formula & space group & case & functional & atomic volume [A^3/atom] & experiment \\
\hline
Sc2Co4BCSi2 & Amm2 & - & DFT-r2SCAN & 11.3 & - \\
SrAg4Sb2 & R-3m & +1% uniaxial deformation along [11-20] & DFT-r2SCAN & 23.6 & unstrained SrAg4Sb2 (R-3m): volume 23.19 Å³/atom (295 K, diffraction) \\
PtNiSi2 & P4mm & - & AM05 & 12.8 & - \\
orthorhombic Sb2Se3 & Pnma & -1% (010) biaxial strain & r2SCAN+D3(BJ) & 27.3 & unstrained Sb2Se3 (Pnma): volume 26.92 Å³/atom (diffraction) \\